- NaCdOF (P4/mmm, #123): r2SCAN+rVV10 computed band gap 0.7 eV
- Li3YMn2Zr2N6 (Pc, #7): HSE06 computed band gap 1.4 eV
- AgAlI4 (I-4, #82): HSE06 computed band gap 4.1 eV
- YScO2(O2) (P-1): r²SCAN computed band gap 3.7 eV
- MgGa2O2 (Cm): r²SCAN computed band gap 0.0 eV
- Ruddlesden-Popper Ba2ZrO4 (I4/mmm, #139): GW (G0W0@HSE06) computed band gap 5.6 eV
- Ca3AlAs3 (Pnma): G0W0 with spin-orbit coupling computed band gap 1.7 eV
- tetradymite (Bi2Te2S) (R-3m): r2SCAN+D4 computed band gap 0.7 eV; vs experiment: band gap 0.22 eV (polycrystal, from the Seebeck coefficient against temperature)